{"compound": "Ge2O8SiSn", "space_group": "No. 12", "method": "DFT-LDA", "electron band mass [m_0]": 0.28}
{"compound": "O3SiTl", "space_group": "No. 162", "method": "MS-PBEl", "atomic volume [Å³/atom]": 15.0}
{"compound": "CrW2", "space_group": "No. 12", "system": "constrained to the VW2 lattice", "method": "GGA-PBEsol", "remark": "without LO-TO splitting", "highest phonon wavenumber at q = 0 (without LO–TO splitting) [cm-1]": 267}
{"compound": "CaFe2Ir2Sn4Sr", "space_group": "No. 21", "method": "PET-OMat-S (machine-learned potential)", "remark": "not the ground state", "atomic volume [Å³/atom]": 22.2}
{"compound": "monoclinic NbO4Y", "method": "HSE06+BSE", "E_B of the lowest-lying direct exciton [eV]": 0.880, "lowest optically allowed excitonic transition energy [eV]": 4.849, "refractive index at 589 nm including excitonic effects": 2.214}
{"compound": "Ga2In3P2Sb3", "space_group": "No. 5", "method": "r²SCAN+D3(BJ)", "atomic volume [Å³/atom]": 28.1}
{"compound": "CrMo3W2", "space_group": "No. 38", "method": "rev-vdW-DF2", "theoretical band gap E_g [eV]": 0.00}
{"compound": "Ge3Si5", "space_group": "No. 160", "system": "+1.6% [0001] uniaxial strain", "method": "PET-OMAD-S (machine-learned potential)", "lowest zone-centre optic mode frequency (negative when imaginary) [cm-1]": 55.86}
{"compound": "fcc Al", "method": "EAM (force field)", "atomic volume [Å³/atom]": 16.4, "experiment": "volume = 16.41 Å³/atom (diffraction)"}
{"compound": "Y2Pt3RhAl2", "space_group": "P3m1", "method": "DFT-LDA", "formation energy per atom [eV per atom]": -1.11}
{"compound": "TaGe", "space_group": "I41/amd", "method": "HSE", "average DOS within approximately ±0.2 eV of the Fermi level [states/eV per atom]": 0.570, "average v_F [10⁵ m/s]": 5.706}
{"compound": "Al3GaPSb3", "space_group": "No. 6", "method": "DFT-LDA", "remark": "doubtful", "harmonic average of the effective mass of holes over crystal directions [m_0]": 0.310}
{"compound": "chalcopyrite CuGaTe2", "method": "LC-ωPBE+SOC", "theoretical band gap E_g [eV]": 5.24, "experiment": "band gap = 1.23 eV (chalcopyrite)"}
{"compound": "Mg2Si", "space_group": "No. 225", "system": "(110) biaxial strain, ε = +2%", "method": "SevenNet-0+D3(BJ) (machine-learned potential)", "ΔE vs. the undeformed cell [meV/atom]": 4.956, "average in-plane stress (tensile positive) [GPa]": 1.848}
{"compound": "MgPd2Sc3", "space_group": "No. 123", "system": "constrained to the Sc3Pd2Zn lattice", "method": "GGA-PBEsol", "remark": "doubtful: the average over energy may be far from the value at the Fermi level itself, and can even change the other way", "average DOS within approximately ±0.2 eV of the Fermi level [states/eV per atom]": 0.709}
{"compound": "In2La3", "space_group": "No. 71", "system": "-3.6% (010) biaxial strain, out-of-plane dimension fixed", "method": "r²SCAN", "mean NN distance [Å]": 3.092, "d_min(In–first shell) [Å]": 2.921, "maximum distance from In to its first-shell neighbors [Å]": 3.421}
{"compound": "Pb2SSe2Sn2Te", "space_group": "No. 47", "method": "GGA-PBEsol", "remark": "doubtful: the cell and its end members may not have kept one structure", "energy relative to the composition-weighted average of Pb2Sn2Se3Te and Pb2Sn2S3Te in their Pmmm forms [meV/atom]": 0.604}
{"compound": "CaNi2Zr2", "space_group": "No. 139", "method": "HSE", "atomic volume [Å³/atom]": 20.2}
{"compound": "MgO8S2Sr", "space_group": "No. 148", "method": "MACE-MPA-0 (machine-learned potential)", "Voigt–Reuss–Hill shear modulus [GPa]": 36.06, "isotropic Young's modulus in the Voigt–Reuss–Hill (VRH) scheme [GPa]": 87.91, "elastic tensor component C11 [GPa]": 121.4, "elastic tensor component C12 [GPa]": 34.76, "elastic tensor component C13 [GPa]": 25.92, "elastic tensor component C33 [GPa]": 70.99}
{"compound": "AlCs2F6Na", "space_group": "No. 225", "method": "MS0", "atomic volume [Å³/atom]": 16.0, "experiment": "AlCs2F6Na (R-3m): volume = 16.42 Å³/atom (diffraction)"}
{"compound": "CsNbO3", "space_group": "No. 160", "method": "GGA-PBEsol", "atomic volume [Å³/atom]": 14.8, "experiment": "CsNbO3 (P21/c): volume = 18.67 Å³/atom (diffraction)"}
{"compound": "BPtRh2Sc", "space_group": "No. 123", "method": "r²SCAN", "theoretical density [g/cc]": 10.80, "mean NN distance [Å]": 2.233, "unit cell dimension a [Å]": 4.127, "c lattice constant [Å]": 4.123, "average distance from the Sc site to its 12 nearest neighbors [Å]": 2.917}
{"compound": "AlCu6Ga", "space_group": "No. 187", "method": "GGA-PBEsol", "theoretical band gap E_g [eV]": 0.00}
{"compound": "InOY3", "space_group": "No. 221", "method": "GGA-PBEsol", "lowest zone-centre optic mode frequency (negative when imaginary) [cm-1]": 114.6}
{"compound": "Ta2Ti3Mn", "space_group": "R-3m", "method": "r²SCAN+rVV10", "average DOS within approximately ±0.2 eV of the Fermi level [states/eV per atom]": 0.821}
{"compound": "AgIn2PSe2", "space_group": "No. 119", "system": "(001) biaxial strain, ε = +0.5%", "method": "HSE", "theoretical smallest valence-to-conduction band gap at the same k-point [eV]": 0.839, "ΔE vs. the undeformed cell [meV/atom]": 0.267, "average in-plane stress (tensile positive) [GPa]": 0.311}
{"compound": "Au2Pd3Ti", "space_group": "No. 65", "method": "GGA-PBEsol", "Θ_D (elastic) [K]": 308.5}
{"compound": "wolframite-type GaO4Ta", "system": "(001) biaxial strain, ε = -2.4%", "method": "GW (G₀W₀@HSE06)", "theoretical smallest valence-to-conduction band gap at the same k-point [eV]": 5.972}
{"compound": "In2GaAlS4", "space_group": "I-4", "method": "PET-MAD-S 1.6 (machine-learned potential)", "atomic volume [Å³/atom]": 24.4}
{"compound": "Mg2LaSc3Zr2O2", "space_group": "Fmmm", "method": "GGA-PBEsol", "remark": "doubtful: the cell and its end members may not have kept one structure", "energy relative to the composition-weighted average of MgSc2ZrO and MgLa2ZrO in their P4/mmm forms [meV/atom]": 27.92}
{"compound": "Cl2Fr2K2O", "space_group": "No. 139", "method": "HSE", "atomic volume [Å³/atom]": 35.2}
{"compound": "NaPRb2", "space_group": "No. 194", "system": "(0001) biaxial strain, ε = +0.75%", "method": "HSE", "remark": "without LO-TO splitting", "highest phonon wavenumber at q = 0 (without LO–TO splitting) [cm-1]": 175}